Calculated properties

We ran GGA-PBEsol on Be2Si2P3As (Fmm2) (P1 order with 67% unlike pairs) and found that its V/N is 17 Å^3/atom. When Mg3MoN4 (Pmn2_1) (+0.75% biaxial strain in the (010) plane) is calculated with r²SCAN, the V/N is 13 Å^3/atom. We ran TPSS on Mg6MnAs2 (P-62m) and found that its computed band gap is 0.0 eV. When LuIn2Ga2N5 (Immm) is calculated with r²SCAN, the ρ_calc is 8.797 g/cm3, the average nearest-neighbor distance is 2.194 Å, the unit cell dimension a is 3.166 Å, the lattice parameter b is 4.627 Å, the lattice constant c is 15.83 Å and the average of the 6 shortest interatomic distances from the Lu site is 2.333 Å. We ran optB88-vdW on TiMoPtSi3 (Amm2) and found that its DOS within ~0.2 eV of E_F is 0.573 states/eV per atom. We ran r²SCAN on Ir4Al5 (P-1) and found that its V/N is 14 Å^3/atom. When CdAlGaS2Te2 (C2) is calculated with TPSS (remark: doubtful: it includes the strain energy of another functional's geometry), the formation energy from the elements is -0.6 eV/atom. When Pb4Cd2TeSSe4 (C2) (-1.6% biaxial strain in the (100) plane) is calculated with M06-SX, the computed lowest direct bandgap is 1.117 eV. We ran PET-MAD-S 1.6 (machine-learned potential) on Cu2GaAlO4 (P-3m1) (+1.6% biaxial strain in the (0001) plane) and found that its strain energy per atom is 5.341 meV per atom and its mean biaxial stress (tension positive) is 4.977 GPa. We ran HSE06+D3(BJ) on GeBi6Te10 (R-3m) (-3.6% biaxial strain in the (0001) plane) and found that its computed band gap is 0.9 eV. We ran vdW-DF3-opt2 on Ca2CdPSb (Cmc2_1) and found that its computed band gap is 0.7 eV. When Sr2Sc2O5 (C2/m) is calculated with GGA-PBEsol, the hole effective mass (harmonic mean over directions) is 1.377 mₑ. When In2O3 (C2/m) is calculated with r²SCAN, the V/N is 13 Å^3/atom. In the lab, In2O3 (R-3c) shows a volume of 12.61 Å³/atom (diffraction). When ScPtCuSn (F-43m) is calculated with DFT-LDA, the DOS within ~0.2 eV of E_F is 0.380 states/eV per atom and the ⟨v_F⟩ is 5.235 10⁵ m/s. When gamma''-NbNi3 (I4/mmm) is calculated with PBEsol+SOC, the DOS within ~0.2 eV of E_F is 0.414 states/eV per atom. When zinc metastannate (ZnSnO3) (R32) is calculated with rMS-RPBEl, the V/N is 12 Å^3/atom. When Mg2HgZnTe4 (Cm) is calculated with HSE, the computed band gap is 1.8 eV. We ran MACE-MPA-0 (machine-learned potential) on Mn3Hg3S4Te2 (P3m1) and found that its G_Hill is 12.77 GPa, its aggregate Young's modulus Y (VRH) is 34.55 GPa, its elastic constant C11 is 60.92 GPa, its elastic constant C12 is 34.84 GPa, its elastic constant C13 is 27.70 GPa and its elastic constant C33 is 53.62 GPa. When MoNi3 (P6_3/mmc) is calculated with TM (remark: doubtful: it includes the strain energy of another functional's geometry), the formation energy from the elements is 0.0 eV/atom. When AlBPSb (Pm) (-3% biaxial strain in the (001) plane) is calculated with r²SCAN, the V/N is 19 Å^3/atom. When C20H10N4O2 (P-1) (at 2 GPa) is calculated with rVV10, the electron effective mass m* is 1.48 mₑ. When Nb4TiC4 (I4/m) is calculated with r²SCAN-L, the DOS within ~0.2 eV of E_F is 0.476 states/eV per atom. We ran r²SCAN on KAlSeS (P-1) (P-1 order with 43% unlike pairs) and found that its configurational energy (C2 ordering taken as zero) is -0.884 meV per atom. We ran DFT-LDA on SiPd2 (I4/mmm) (+3.38% shear strain between [100] and [001]) and found that its DOS within ~0.2 eV of E_F is 0.361 states/eV per atom.